{"compound": "ordered In0.5Al0.5P", "space_group": "No. 115", "system": "biaxially strained by +0.5% in the (110) plane", "measured": "In0.5Al0.5P (alloy, F-43m): smallest direct gap 2.69 eV (film, 5 K)", "method": "GGA-PBEsol", "theoretical Eg^dir [eV]": 1.604}
{"compound": "Ti-Nb-Al compound Ti2NbAl9", "space_group": "No. 69", "method": "GGA-PBEsol", "bulk modulus K [GPa]": 119}
{"compound": "ordered Ga0.25Al0.75N", "space_group": "No. 38", "system": "biaxially strained by -0.5% in the (001) plane", "method": "r²SCAN", "unit cell dimension a [Å]": 3.098, "lattice constant b [Å]": 6.196, "lattice parameter c [Å]": 8.844, "density [g/cc]": 4.044, "average nearest-neighbour interatomic distance [Å]": 1.891, "minimum distance from Ga to its nearest neighbors [Å]": 1.934}
{"compound": "LaMgNi2Ga2", "space_group": "P-3m1", "system": "at 9 GPa", "method": "GGA-PBEsol", "wavenumber of the lowest-lying optical phonon at the Brillouin zone centre (negative if imaginary) [cm-1]": 94.07}
{"compound": "FrAsN2", "space_group": "Fd-3m", "method": "PET-MAD-S 1.6 (machine-learned potential)", "G_VRH [GPa]": 61.35, "aggregate Young's modulus Y (VRH) [GPa]": 155.7, "single-crystal elastic constant C11 [GPa]": 156.0, "single-crystal elastic constant C12 [GPa]": 90.70, "single-crystal elastic constant C44 [GPa]": 93.44, "ν_VRH": 0.269}
{"compound": "lanthanum aluminum oxide (LaAlO3)", "space_group": "No. 194", "method": "r2SCAN+D3(BJ)", "remark": "without LO-TO splitting", "highest optical phonon frequency at Γ [cm-1]": 923}
{"compound": "zirconium sulfide (ZrS2)", "space_group": "No. 61", "measured": "ZrS2 (phase not stated): band gap 1.7 eV (bulk)", "method": "evGW@r2SCAN", "theoretical E_gap [eV]": 1.95}
{"compound": "SnPbGe7Si", "space_group": "No. 8", "method": "HSE", "near-Fermi-level density of states (DOS, window half-width ≈ 0.4 eV) [states/eV per atom]": 0.023, "energy relative to the composition-weighted average of Sn2Ge7Si and Pb2Ge7Si in their Imm2 forms [meV per atom]": 0.848}
{"compound": "sodium silver platinum bromide (NaAgPtBr6)", "space_group": "No. 149", "method": "GGA-PBEsol", "remark": "without LO-TO splitting", "highest optical phonon frequency at Γ [cm-1]": 224}
{"compound": "yttrium hafnium arsenide (Y2HfAs3)", "space_group": "No. 164", "method": "GGA-PBEsol", "wavenumber of the lowest-lying optical phonon at the Brillouin zone centre (negative if imaginary) [cm-1]": 89.22, "ab-plane electron-phonon resistivity at 300 K [μΩ·cm]": 21.49, "e-ph resistivity at 300 K (I ∥ c) [μΩ·cm]": 34.44, "electron-phonon coupling constant λ": 0.260, "300 K electron mean free path [nm]": 9.595}
{"compound": "Fr6H2BrCl3", "space_group": "Cm", "system": "+3% biaxial strain in the (100) plane, other dimensions held", "method": "r²SCAN", "remark": "without LO-TO splitting", "highest optical phonon frequency at Γ [cm-1]": 505}
{"compound": "gallium scandium indium nitride (GaSc2In3N6)", "space_group": "No. 156", "method": "PET-OMat-S (machine-learned potential)", "remark": "without LO-TO splitting", "highest optical phonon frequency at Γ [cm-1]": 585}
{"compound": "omega-Zr", "method": "GGA-PBEsol", "wavenumber of the lowest-lying optical phonon at the Brillouin zone centre (negative if imaginary) [cm-1]": 67.68}
{"compound": "Si3GeSn2", "space_group": "No. 119", "method": "PET-OMat-S (machine-learned potential)", "formation energy from the elements [eV per atom]": 0.14}
{"compound": "Y-Hg-Al-In compound Y6Hg2AlIn3", "space_group": "No. 107", "method": "PET-MAD-S 1.6 (machine-learned potential)", "bulk modulus K [GPa]": 59}
{"compound": "cadmium mercury zinc selenide (CdHgZn2Se4)", "space_group": "No. 156", "method": "PET-OMAD-S (machine-learned potential)", "wavenumber of the lowest-lying optical phonon at the Brillouin zone centre (negative if imaginary) [cm-1]": 23.17}